crystal & space group & method & V/N [Å³/atom] & experiment \\
\hline
GaAl2As3 & Pmn21 & DFT-PBEsol & 23.0 & - \\
Ag$_2$VPO$_6$ & C2/m, monoclinic & PET-MAD-S 1.6 (machine-learned potential) & 12.3 & volume = 12.33 Å³/atom (diffraction) \\
ZrTi6Sn3Si & R3m & DFT-r2SCAN & 18.4 & - \\
ordered PbS$_{0.75}$Te$_{0.25}$ & Fmmm, orthorhombic & DFT-r2SCAN & 28.7 & - \\